{"compound": "Rb2PdI2Br4", "space_group": "I4/mmm", "system": "holes", "method": "r2SCAN+SOC", "remark": "The undoped crystal's own electrons and holes change the coefficient by 10 μV/K or more up to 10¹⁸ per cm³ at 300 K, up to 10¹⁹ at 600 K and up to 10²⁰ at 900 K, and the second set's often at heavier doping and lower temperature too. Those values, of which some even have their sign reversed, hang on the gap, and on giving electrons and holes the same relaxation time. r2SCAN usually makes a gap too narrow. HSE06 gives these bands a gap of 0.85 eV", "thermoelectric power at 600 K and a carrier density of 1e+18 cm⁻³ [μV/K]": -273, "thermoelectric power at 600 K and a carrier density of 1e+19 cm⁻³ [μV/K]": 86, "thermoelectric power at 600 K and a carrier density of 1e+20 cm⁻³ [μV/K]": 249, "thermoelectric power at 600 K and a carrier density of 1e+21 cm⁻³ [μV/K]": 103}
{"compound": "Cu4HfS4", "space_group": "I-42m", "system": "at 300 K", "method": "DFT (r2SCAN)", "grain-interior phonon thermal conductivity parallel to a at 100 nm grain size [W m⁻¹ K⁻¹]": 1.1, "κL ∥ b (within one 100 nm grain) [W m⁻¹ K⁻¹]": 1.1, "lattice thermal conductivity κL of an individual 100 nm crystallite along the c axis [W m⁻¹ K⁻¹]": 0.76}
{"compound": "Hf2NiRuSb2", "space_group": "I-42d", "method": "DFT (r2SCAN)", "per-axis rms displacement of Hf atoms from equilibrium at 0 K [Å]": 0.029, "per-axis rms displacement of Ni atoms from equilibrium at 0 K [Å]": 0.040, "per-axis rms displacement of Ru atoms from equilibrium at 0 K [Å]": 0.031, "per-axis rms displacement of Sb atoms from equilibrium at 0 K [Å]": 0.032}
{"compound": "Au2TeS", "space_group": "Cm", "system": "at 300 K", "method": "r2SCAN+rVV10", "median phonon MFP for thermal transport [nm]": 30, "median group velocity vg of the heat carriers [km s⁻¹]": 1.3, "median phonon lifetime (heat-carrying modes) [ps]": 23}
{"compound": "LaGa3(BO3)4", "space_group": "R32", "method": "DFT (r2SCAN)", "n (E ⊥ c)": 1.871, "nc": 1.784}
{"compound": "BiCu2O4", "space_group": "I41/a", "method": "DFT (r2SCAN)", "per-axis rms displacement of Bi atoms from equilibrium at 0 K [Å]": 0.032, "per-axis rms displacement of Cu atoms from equilibrium at 0 K [Å]": 0.038, "per-axis rms displacement of O atoms from equilibrium at 0 K [Å]": 0.058}
{"compound": "Sr3CdPtO6", "space_group": "R-3c", "system": "at 300 K", "method": "DFT (r2SCAN)", "median phonon MFP for thermal transport [nm]": 28, "median group velocity vg of the heat carriers [km s⁻¹]": 2.7, "median phonon lifetime (heat-carrying modes) [ps]": 8.7}
{"compound": "Cs2ZrCl6", "space_group": "Fm-3m", "method": "r2SCAN+rVV10", "lattice vibrational free energy at 50 K [meV atom⁻¹]": 24, "lattice vibrational free energy at 100 K [meV atom⁻¹]": 18, "lattice vibrational free energy at 200 K [meV atom⁻¹]": -9, "lattice vibrational free energy at 298 K [meV atom⁻¹]": -47, "lattice vibrational free energy at 600 K [meV atom⁻¹]": -206, "lattice vibrational free energy at 1000 K [meV atom⁻¹]": -476}
{"compound": "SrMg2Sb2", "space_group": "P-3m1", "system": "at 300 K", "method": "r2SCAN+rVV10", "frequency below which phonons contribute 50% of κL in 100 nm grains [1/cm]": 68, "frequency below which phonons contribute 90% of κL in 100 nm grains [1/cm]": 102}
{"compound": "ScAsO3", "space_group": "R3m", "method": "DFT (r2SCAN)", "C11 [GPa]": 189, "C12 [GPa]": 109, "C13 [GPa]": 57.1, "C33 [GPa]": 96.4, "C44 [GPa]": 23.8, "C14 [GPa]": 2.6}
{"compound": "NdNbO4 (neodymium niobate)", "space_group": "C2/c", "system": "holes", "method": "hybrid DFT (HSE06)", "thermoelectric power at 600 K and a carrier density of 1e+18 cm⁻³ [μV/K]": 754, "thermoelectric power at 600 K and a carrier density of 1e+19 cm⁻³ [μV/K]": 556, "thermoelectric power at 600 K and a carrier density of 1e+20 cm⁻³ [μV/K]": 360, "thermoelectric power at 600 K and a carrier density of 1e+21 cm⁻³ [μV/K]": 177}
{"compound": "wurtzite gallium(III) arsenide", "space_group": "P63mc", "method": "DFT (r2SCAN)", "optical dielectric constant": 11.1, "ionic permittivity": 1.86, "index of refraction": 3.33, "n_max − n_min": 0.051, "below-bandgap Fresnel reflectance": 0.289, "electronic dipole polarizability [Å³ per formula unit]": 8.37, "observed": "GaAs (F-43m): electronic permittivity 10.9 (used at 9-11 um); GaAs (zincblende, F-43m): refractive index 3.3 (300 K)"}
{"compound": "CuMg4O5", "space_group": "C2/m", "system": "at 600 K", "method": "DFT (r2SCAN)", "size of cubic forces relative to harmonic forces in per cent for classical thermal motion": 20, "percentage share of four-phonon interactions in the scattering of heat-conducting phonons": 16, "100 × κC/(κP + κC)": 12}
{"compound": "ScVO2(SeO3)2", "space_group": "P21/c", "method": "DFT (r2SCAN)", "highest infrared-active longitudinal optical mode frequency [1/cm]": 990}
{"compound": "ScAuSi", "space_group": "P-6m2", "method": "DFT (r2SCAN)", "upper limit of the phonon spectrum [1/cm]": 379, "first moment of the normalized phonon density of states [1/cm]": 194, "Debye temp. (from avg. phonon frequency) [K]": 372, "width of the widest forbidden frequency range between phonon bands [1/cm]": 45, "ZPE [meV atom⁻¹]": 36.0, "mass-specific isochoric heat capacity at 298 K [J/g·K]": 0.254}
{"compound": "Hf(SO4)2", "space_group": "Pnma", "method": "DFT (r2SCAN)", "per-axis rms displacement of Hf atoms from equilibrium at 0 K [Å]": 0.029, "per-axis rms displacement of S atoms from equilibrium at 0 K [Å]": 0.038, "per-axis rms displacement of O atoms from equilibrium at 0 K [Å]": 0.062}
{"compound": "Ru2VGa", "space_group": "Fm-3m", "system": "holes", "method": "HSE06+SOC", "max. power factor/τ (T = 300 K) [×10¹⁰ W/(m K² s)]": 5.8, "max. power factor/τ (T = 600 K) [×10¹⁰ W/(m K² s)]": 19, "max. power factor/τ (T = 900 K) [×10¹⁰ W/(m K² s)]": 33}
{"compound": "NiSnO3 (nickel stannate)", "space_group": "R3c", "system": "at 600 K", "method": "r2SCAN+U", "median phonon MFP for thermal transport [nm]": 49, "median group velocity vg of the heat carriers [km s⁻¹]": 3.4, "median phonon lifetime (heat-carrying modes) [ps]": 11}
{"compound": "GaSeF", "space_group": "Pnnm", "method": "r2SCAN+rVV10 and r2SCAN", "αe": 1.34, "binding energy of the electron polaron [meV]": 40, "electron-polaron mass m_pol [m₀]": 0.35, "valence-band Fröhlich constant": 3.05, "hole polaron binding energy [meV]": 95, "effective LO phonon energy ħω_LO [meV]": 29}
{"compound": "NdCuOTe", "space_group": "P4/nmm", "method": "r2SCAN+SOC", "undoped thermopower S at 900 K with relaxation time inversely proportional to the DOS [μV/K]": 561}
{"compound": "Y3InO6", "space_group": "Cmc21", "system": "electrons", "method": "r2SCAN+SOC", "thermoelectric power at 900 K and a carrier density of 1e+18 cm⁻³ [μV/K]": -549, "thermoelectric power at 900 K and a carrier density of 1e+19 cm⁻³ [μV/K]": -352, "thermoelectric power at 900 K and a carrier density of 1e+20 cm⁻³ [μV/K]": -169}
{"compound": "CsLiCl2", "space_group": "C2/c", "method": "r2SCAN+rVV10", "mass-specific isochoric heat capacity at 298 K [J/g·K]": 0.437}
{"compound": "Tl2CdSnTe4", "space_group": "I-42m", "method": "r2SCAN+rVV10", "atomic volume [Å3/atom]": 32.7, "observed": "volume 32.02 Å³/atom (175 K, diffraction)"}
{"compound": "half-Heusler TiPtGe", "space_group": "F-43m", "system": "at 300 K", "method": "DFT (r2SCAN)", "median phonon MFP for thermal transport [nm]": 170, "median group velocity vg of the heat carriers [km s⁻¹]": 2.5, "median phonon lifetime (heat-carrying modes) [ps]": 44}